[EAM (force field)] tetragonal Ag5 Au3 (No. 119): V/N = 16.8 Å^3/atom
[HSE06] Sc10FeRu (P-1): V/N = 22.1 Å^3/atom
[PBEsol] trigonal Al1 As6 In5 (No. 157): V/N = 27.2 Å^3/atom
[r2SCAN] hexagonal ordered Mg0.75Cd0.25B2 (No. 191): V/N = 9.9 Å^3/atom
[PBEsol] monoclinic Bi1 Ca1 Sb1 Sn2 (No. 11): V/N = 27.7 Å^3/atom
[r2SCAN] tetragonal Pd1 Sb3 Zr2 (No. 115): V/N = 22.5 Å^3/atom
[PET-MAD-S 1.6 (machine-learned potential)] tetragonal ordered HgS0.5Te0.5 (No. 122): V/N = 30.5 Å^3/atom
[MACE-MPA-0 (machine-learned potential)] orthorhombic Li1 Na1 Te1 (No. 62): V/N = 24.7 Å^3/atom [experiment: volume = 25.07 Å³/atom (diffraction)]